DFT results

crystal & symmetry & system & theory & remark & result & measured \\
\hline
(100)-oriented AgAu$_2$In$_2$ surface & No. 59 & 9.2 Å film & DFT-HSE06 & - & work function 4.5 eV & - \\
IrMoRe$_2$Ta$_4$ & No. 47 & - & DFT-r2SCAN & - & elastic Debye temperature 360.8 K & - \\
Ga$_3$LaNi & No. 107 & - & DFT-HSE06 & - & density of states within about 0.4 eV of the Fermi level 0.373 states/eV per atom & - \\
CuGeO3 & P21/c & (010) surface, 10.1 Å film & DFT-r2SCAN & - & ionization potential 7.0 eV & - \\
(311)-oriented L12 NbRu$_3$ surface & - & 4.6 Å film & DFT (LDA) & doubtful: it includes the strain energy of another functional's geometry & surface energy 3.4 J/m2 & - \\
ordered K$_{0.6}$Na$_{0.4}$I & No. 71 & - & DFT (LDA) & - & calculated smallest direct gap 3.261 eV & - \\
(100)-oriented ordered AlP$_{0.5}$As$_{0.5}$ surface & No. 31 & 3.9 Å film & DFT-PBEsol & - & calculated band gap 2.0 eV & - \\
Ba$_2$Sb$_4$Sn$_2$Sr & No. 12 & germanium substitutional on antimony (7-fold site), 1 in 16 & SG4 & doubtful: it includes the strain energy of another functional's geometry & substitution energy 0.1 eV & - \\
(010)-oriented Ca$_3$Ga$_3$Ni$_2$ surface & No. 12 & 6.1 Å film & HSEsol & - & density of states within about 0.2 eV of the Fermi level 0.395 states/eV per atom & - \\
(110)-oriented BiSc$_3$Te$_2$ surface & No. 139 & 8.8 Å film & r2SCAN+D3(BJ)-ATM & - & density of states within about 0.2 eV of the Fermi level 0.503 states/eV per atom & - \\
HfO$_8$Sn$_3$ & No. 3 & fluorine substitutional on oxygen (site 4 of 4), 1 in 16 & DFT-HSE06 & - & calculated widest gap near the Fermi level 3.380 eV; calculated gap between filled and empty levels 0.000 eV & - \\
GaS$_3$Te$_4$Y$_8$ & No. 166 & neutral interstitial nitrogen atom, 32-atom cell & DFT-HSE06 & - & density of states within about 0.4 eV of the Fermi level 0.308 states/eV per atom & - \\
Ca$_8$Mg$_4$Sr & No. 139 & barium substitutional on calcium (12-fold site), 6.25% Ba & DFT-r2SCAN & - & lattice constant a 12.10 Å; lattice constant c 6.778 Å; mean distance from the doped site to its 12 nearest neighbours 3.857 Å; change in volume per atom 1.914 % & - \\
Al$_2$CuIr & No. 225 & neutral copper-on-aluminum antisite defect, 32-atom cell & DFT-r2SCAN & - & mean outward shift of the defect site's first shell of neighbours -0.001 Å; largest shift of a host atom 0.033 Å & - \\
Co2FeSi & Fm-3m & Pb substituting for Si, 1 in 8 & DFT-r2SCAN & - & spin polarisation near the Fermi level -14.78 %; net spin moment of the cell 47.95 μB; largest spin moment on one atom 3.159 μB & - \\
O$_8$V$_2$Zn$_3$ & No. 64 & tin substitutional on vanadium, 1 in 4 & DFT-HSE06 & - & calculated widest gap near the Fermi level 3.441 eV; calculated gap between filled and empty levels 0.455 eV; net spin moment of the cell 1 μB; largest spin moment on one atom 0.323 μB & undoped O8V2Zn3 (Cmce): band gap = 2.96 eV (powder, UV-vis absorption edge with integrating sphere) \\